DFT results

compound & symmetry & system & method & remark & result & experimental value \\
\hline
AgSn & P4/mmm & - & PBE & - & theoretical band gap 0.00 eV & - \\
orthorhombic ordered In0.6Ga0.2Al0.2P & Imm2 & +1.8% shear strain between [100] and [010] & LAK & - & hole mass (harmonic mean over directions) 0.291 m_e & - \\
C$_{2}$SiW & Cm & -0.5% strain applied along the [100] axis & PBEsol & - & volume 11.5 Å³/atom & - \\
Ge$_{5}$SiSn$_{2}$ & P3m1 & +2.25% shear, axes [11$\bar{2}$0] and [1$\bar{1}$00] & PBE & - & energy relative to the unstrained cell 1.413 meV/atom; shear stress 0.816 GPa & - \\
GeMgO$_{5}$Ti & Amm2 & +2.4% biaxial strain parallel to (010) & SevenNet-l3i5 (machine-learned potential) & - & volume 11.7 Å³/atom & - \\
CdO$_{6}$Sn$_{2}$Zn & R3 & -1.5% biaxial strain parallel to (10$\bar{1}$0) & LDA & - & lattice constant c 14.00 Å; density 7.292 g/cm³; mean distance to the nearest neighbour 2.033 Å; shortest distance from O to its first shell of neighbours 2.001 Å; longest distance from O to its first shell of neighbours 2.280 Å; strain normal to the (10-10) plane 1.402 % & - \\
MoSeTe & P$\bar{6}$m2 & -3% biaxial strain parallel to (0001) & LDA & - & energy relative to the unstrained cell 26.98 meV/atom; mean in-plane stress, positive in tension -6.862 GPa & - \\
magnesium bromide & - & two-dimensional crystal & PBEsol & - & electron affinity 2.52 eV & - \\
Sr2TiRuO6 & P4/mmm & +1.5% biaxial strain in the (001) plane & PBE & - & density of states within about 0.2 eV of the Fermi level 0.360 states/eV per atom; energy relative to the unstrained cell 5.489 meV/atom; mean in-plane stress, positive in tension 4.935 GPa & - \\
K2BiNbO6 & Fm-3m & on the lattice of K2TaNbO6 & PBE & doubtful & static permittivity 27.0 & - \\
AuPdSn$_{2}$ & P$\bar{3}$1m & - & rSCAN & - & volume 21.3 Å³/atom & - \\
alpha-tin & - & - & r2SCAN & - & Poisson's ratio (Hill average) 0.258; Vickers hardness (empirical estimate) 3.796 GPa; longitudinal speed of sound in a polycrystal 3.718 km/s; transverse speed of sound in a polycrystal 2.124 km/s; elastic Debye temperature 214.1 K & Debye temperature = 210 K (gray); Sn (I41/amd): Vickers hardness = 5 kgf/mm², or 0.049 GPa, longitudinal speed of sound = 3.32 km/s (polycrystal, 295 K), transverse speed of sound = 1600 m/s (298 K, approximate typical value); Sn (tetragonal, I41/amd): Poisson's ratio = 0.33 (298 K) \\